Within r²SCAN+rVV10, Al<sub>8</sub>Pt<sub>4</sub>IrCo in C2/m, No. 12 ((010)-plane biaxial strain: -0.8%) is found to have a density of states N(E) averaged over approximately E<sub>F</sub> ± 0.4 eV of 0.170 states/eV per atom.
Within SevenNet-0 (machine-learned potential), CrB-type vanadium monoboride (ε_[100] = -0.75%, uniaxial) is found to have an atomic volume of 9.1 Å3/atom. Experimentally, unstrained VB (Cmcm) has a volume of 9.43 Å³/atom (diffraction).
Mo2S3 in P21/m (+2.25% biaxial strain in the (001) plane) was studied in PET-MAD-S 1.6 (machine-learned potential), where its atomic volume equals 17.1 Å3/atom. Experimentally, unstrained Mo2S3 (P21/m) has a volume of 16.48 Å³/atom (diffraction).
CdCu<sub>2</sub>SiSe<sub>3</sub>Te in Cm, No. 8 was studied in PBEsol+U, where its atomic volume equals 23.3 Å3/atom.